DFT results

At the GGA-PBEsol level, NbV2Si6 [C222] (at 2 GPa) shows a cell length a of 4.631 Å, a b-axis lattice constant of 7.955 Å, a lattice constant c of 6.392 Å, a D$_{calc}$ of 5.123 g/cm^3, an average nearest-neighbour interatomic distance of 2.484 Å and a shortest bond length from V to its first coordination sphere of 2.483 Å. At the SevenNet-0 (machine-learned potential) level, Sc$_2$GaN$_3$ [#164] (using the Sc$_2$AlN$_3$ cell parameters) shows a Hill shear modulus of 111.9 GPa, a Young's modulus (Voigt–Reuss–Hill average) of 292.8 GPa, an elastic constant C$_{11}$ of 404.9 GPa, an elastic constant C$_{12}$ of 188.9 GPa, an elastic constant C$_{13}$ of 169.7 GPa and an elastic constant C$_{33}$ of 420.5 GPa. At the GGA-PBEsol level, MgIr$_2$O$_4$ [#227] ((001) plane strained biaxially by +1%) shows a lowest zone-centre optic mode frequency (negative when imaginary) of 126.0 1/cm. According to GGA-PBEsol, LaTi$_2$SbO$_6$ [#8] has an E$_{form}$ of -2.7 eV per atom. According to RPBE, HfVN$_2$F$_2$ [#6] (+2.25% shear, axes [100] and [010]) has an average DOS within approximately ±0.2 eV of the Fermi level of 0.380 states/eV per atom, a near-E$_F$ spin polarization of 100 % and a largest atomic spin magnetic moment of 1.046 μB. At the WC level, ReSn₃S₈ [P6̄m2] shows an average DOS within approximately ±0.4 eV of the Fermi level of 0.221 states/eV per atom. At the DFT-LDA level, NaCl-type TmAs shows a magnetic moment of 0.9 μB per atom. At the rev-vdW-DF2 level, GeAs$_2$CTe$_5$ [#156] shows a V/N of 25 Å^3/atom. According to GGA-PBE, BaSrTi2O6 [P4mm] (+1.6% biaxial strain in the (001) plane) has a V/N of 13 Å^3/atom. According to RPBE, BaLaFe2O6 [Fm-3m] (spins ferromagnetic) has an average DOS within approximately ±0.2 eV of the Fermi level of 0.334 states/eV per atom, a near-E$_F$ spin polarization of -37.27 % and a largest atomic spin magnetic moment of 3.061 μB. At the SevenNet-0 (machine-learned potential) level, Sn$_6$O [#162] (remark: without LO-TO splitting) shows a maximum zone-center phonon frequency (no LO-TO splitting) of 191 1/cm. At the GGA-PBEsol level, ordered PbGe$_{0.5}$Si$_{0.5}$O$_4$ [#35] shows an E$_{form}$ of -1.5 eV per atom. According to Tersoff (force field), ordered Si$_{0.5}$Ge$_{0.5}$ [#119] ((001) plane strained biaxially by -0.8%) has a V/N of 21 Å^3/atom. According to GGA-PBE, Mn$_3$CuAu$_2$Sn$_2$ [#38] has a cell length a of 4.503 Å, a b-axis lattice constant of 5.860 Å, a lattice constant c of 10.29 Å, a D$_{calc}$ of 10.52 g/cm^3, an average nearest-neighbour interatomic distance of 2.791 Å and a shortest bond length from Au to its first coordination sphere of 2.803 Å. At the GGA-PBEsol level, HfSiC$_2$ [#160] (remark: doubtful) shows a hole effective mass (harmonic mean over directions) of 1.122 m0. According to GGA-PBE, cubic SrTiO$_3$ (uniaxial [111] strain of +1.6%) has a V/N of 12 Å^3/atom. In the lab, unstrained SrTiO3 (Pm-3m) shows a volume of 11.85 Å³/atom (diffraction). According to DFT-LDA, In5Sb4As [R3m] has an average DOS within approximately ±0.2 eV of the Fermi level of 0.036 states/eV per atom. At the GGA-PBE level, CaCdAsBr [Pmm2] shows a bulk modulus K of 17 GPa. According to GGA-PBE, CoNiAl$_2$ [#123] has an E$_{form}$ of -0.6 eV per atom. According to GLLB-SC, ordered Sc$_{0.75}$In$_{0.25}$N [#65] ((001) plane strained biaxially by +1.2%) has a computed VBM–CBM gap of 2.3 eV. According to DFT-LDA, cubic diamond (C) has a computed minimum direct band gap of 5.627 eV. In experiments on C (Fd-3m), the smallest direct gap is 7.02 eV (diamond, single crystal, 295 K, reflectance). At the GGA-PBE level, Ag$_2$InVO$_5$ [#99] shows a D$_{calc}$ of 6.129 g/cm^3, an average nearest-neighbour interatomic distance of 2.067 Å, a cell length a of 3.912 Å, a lattice constant c of 8.170 Å and a mean bond length between the V site and its 5 nearest neighbours of 1.923 Å. At the GFN1-xTB (tight binding) level, anatase TiO$_2$ ((001) plane strained biaxially by -1%) shows a computed VBM–CBM gap of 1.7 eV. Experiment gives unstrained TiO2 (anatase, I41/amd) a band gap of 3.2 eV. At the GGA-PBEsol level, MoO2-type TcO$_2$ shows a shortest Tc nearest-neighbor distance of 1.922 Å.